Simulation summary

[DFT-LDA] boehmite (HAlO2) [Cmc21], +1.6% biaxial strain parallel to (010): V/N = 7.6 Å³/atom; vs lab value: unstrained HAlO2 (Cmc21): volume 8.16 Å³/atom (diffraction)
[HSE06 hybrid DFT] PbZn3Se2Te2 [Pm], on the lattice of HgZn3Se2Te2: calculated Eg^dir = 1.619 eV
[DFT (PBEsol)] AlZr2N3 [C2/m], lattice parameters set to Zr2VN3 values: calculated energy band gap = 0.00 eV
[TPSS] B2 RuTa (remark: doubtful: it includes the strain energy of another functional's geometry): formation enthalpy = -0.27 eV/atom
[DFT (PBE)] tungsten(IV) telluride (WTe2), 2D slab: direction-averaged hole mass mh (harmonic mean) = 0.422 m_e, average in-plane Young's modulus Y2D = 85.40 N/m
[DFT (PBEsol)] Hg4Ni [Im-3m], under 6 GPa pressure (remark: doubtful): density of electronic states g(E) within roughly 0.2 eV on either side of the Fermi level = 0.284 states/eV per atom
[DFT (PBE)] MgLaHg2 [Fm-3m], +2% uniaxial strain along [110]: calculated energy band gap = 0.00 eV
[DFT (PBEsol)] AgNi [R-3m]: V/N = 13.6 Å³/atom
[rev-vdW-DF2] TiWSe2Te2 [P-6m2]: formation enthalpy = -0.50 eV/atom
[PET-OMat-S (machine-learned potential)] Co3Ti3Ge2Si [P-6]: formation enthalpy = -0.66 eV/atom
[SevenNet-l3i5 (machine-learned potential)] Ba2HfSnSe6 [P-3m1]: lowest ω_opt(Γ) (< 0 if imaginary) = -45.42 1/cm
[DFT (PBE)] ordered Mg0.5Hg0.5Se [R3m]: lowest ω_opt(Γ) (< 0 if imaginary) = 33.32 1/cm
[CHGNet 0.3.0 (machine-learned potential)] ordered Hf0.5Zr0.5O2 [Pc], -1.6% biaxial strain parallel to (001): strain-induced change in total energy = 6.419 meV atom⁻¹, avg. in-plane stress (+ = tension) = -5.656 GPa
[DFT (PBE)] V2GdYO6 [P4/mmm], lattice parameters set to LaGdV2O6 values (remark: doubtful): spin polarization P close to the Fermi level = -29.50 %
[r2SCAN meta-GGA] ordered Sc0.75Ga0.25N [P4/mmm]: V/N = 11.0 Å³/atom
[DFT (PBEsol)] strontium aluminum niobate (Sr2AlNbO6) [P4/mmm], lattice parameters set to Sr2ScNbO6 values: nearest-neighbor distance averaged over all atoms = 2.139 Å, average Al-site bond length (6 nearest neighbors) = 2.030 Å